{"formula": "Al2Ga2S5Se", "sg": "C2", "case": "+0.75% biaxial strain in the (001) plane", "xc": "r2SCAN meta-GGA", "theoretical energy band gap [eV]": 1.51}
{"formula": "Pb2Zn2SeTe3", "sg": "P3m1", "xc": "rev-vdW-DF2", "theoretical energy band gap [eV]": 0.43}
{"formula": "AgGa₂Pd", "sg": "P4/mmm", "xc": "HSE03", "theoretical energy band gap [eV]": 0.00}
{"formula": "SrTlO3", "sg": "Pm-3m", "xc": "HSE06 hybrid DFT", "theoretical energy band gap [eV]": 0.00}
{"formula": "BeSe2", "sg": "Pnnm", "xc": "HSE06 hybrid DFT", "theoretical energy band gap [eV]": 1.14}
{"formula": "Ga₂SeSi", "sg": "I4̄2d", "xc": "r2SCAN meta-GGA", "theoretical energy band gap [eV]": 1.38}
{"formula": "Mg2CdZnTe4", "sg": "Cm", "xc": "r2SCAN meta-GGA", "theoretical energy band gap [eV]": 1.93}
{"formula": "Cd₃HgSe₂Te₂", "sg": "Amm2", "xc": "HSE06 hybrid DFT", "theoretical energy band gap [eV]": 0.85}
{"formula": "Bi₆O₁₂Os", "sg": "R3̄", "xc": "r2SCAN meta-GGA", "theoretical energy band gap [eV]": 0.00}
{"formula": "LuO₄Sb", "sg": "P2/c", "xc": "PBEsol+D3", "theoretical energy band gap [eV]": 2.22}
{"formula": "Ni₂RhTa", "sg": "P4/mmm", "xc": "r2SCAN+SOC", "theoretical energy band gap [eV]": 0.00}
{"formula": "InAlAs2", "sg": "P3m1", "case": "-3% biaxial strain in the (11-20) plane, other dimensions held", "xc": "LAK", "theoretical energy band gap [eV]": 1.58}
{"formula": "carbon dioxide", "sg": "Pbcn", "xc": "GAM", "theoretical energy band gap [eV]": 6.53}
{"formula": "SnGeO4", "sg": "Cmmm", "case": "-2.4% biaxial strain in the (100) plane", "xc": "DFT-LDA", "theoretical energy band gap [eV]": 1.36}
{"formula": "Be₄CdS₃Te₂", "sg": "Imm2", "xc": "HLE17", "theoretical energy band gap [eV]": 1.71}
{"formula": "alpha-WB", "sg": "I41/amd", "case": "+1% biaxial strain in the (110) plane, other dimensions held", "observed": "unstrained WB (I41/amd): band gap 0 eV (a metal, no gap)", "xc": "GGA-PBEsol", "theoretical energy band gap [eV]": 0.00}
{"formula": "C₄FeO₄", "sg": "Ibam", "xc": "HSE06 hybrid DFT", "theoretical energy band gap [eV]": 3.06}
{"formula": "C₄H₁₂F₄O₂Se₂Sn₂", "sg": "P1̄", "case": "uniaxial [100] strain of +1.2%", "xc": "ωB97X", "theoretical energy band gap [eV]": 9.23}
{"formula": "CsCN", "sg": "Pmmn", "xc": "GGA-PBEsol", "theoretical energy band gap [eV]": 4.77}
{"formula": "Se₄SnZr", "sg": "P2/m", "case": "fixed ZrPtSe₄ cell", "xc": "rev-vdW-DF2", "theoretical energy band gap [eV]": 0.00}
{"formula": "Cu₈Ga₄Mn₂TiZr", "sg": "I4/mmm", "xc": "PBEsol+DMFT", "theoretical energy band gap [eV]": 0.00}
{"formula": "CSi₅", "sg": "P2/m", "xc": "DFT-LDA", "theoretical energy band gap [eV]": 0.00}
{"formula": "Hf2ZrTiO8", "sg": "C2/m", "case": "+1.5% biaxial strain in the (001) plane", "xc": "optB88-vdW", "theoretical energy band gap [eV]": 2.46}
{"formula": "MgO₆SrVZr", "sg": "F4̄3m", "xc": "GGA-PBEsol", "theoretical energy band gap [eV]": 0.00}
{"formula": "thorium diselenide", "sg": "P4/nmm", "xc": "HSE06 hybrid DFT", "remark": "doubtful", "theoretical energy band gap [eV]": 0.60}
{"formula": "Sr₄Te₃", "sg": "R3̄m", "case": "uniaxial [11̄00] strain of -1.6%", "xc": "HSE06 hybrid DFT", "theoretical energy band gap [eV]": 0.00}
{"formula": "AlLaMgY", "sg": "F4̄3m", "xc": "HSE03", "theoretical energy band gap [eV]": 0.00}
{"formula": "F₈InNa₅", "sg": "R3̄m", "case": "initialized in the R3̄m phase", "xc": "HSE06 hybrid DFT", "theoretical energy band gap [eV]": 6.71}
{"formula": "LaPb₂PtSi", "sg": "I4mm", "xc": "HSE06 hybrid DFT", "theoretical energy band gap [eV]": 0.00}
{"formula": "LuAlB2O6", "sg": "R-3", "case": "+2.4% biaxial strain in the (0001) plane", "xc": "HSE06 hybrid DFT", "theoretical energy band gap [eV]": 7.55}
{"formula": "Pb₂SeTe", "case": "2D form", "xc": "rMS-RPBEl", "theoretical energy band gap [eV]": 0.97}
{"formula": "Br₃Ca₂Cl₄Cs₄I", "sg": "Amm2", "case": "uniaxial [010] strain of +0.5%", "xc": "HSE06 hybrid DFT", "theoretical energy band gap [eV]": 5.45}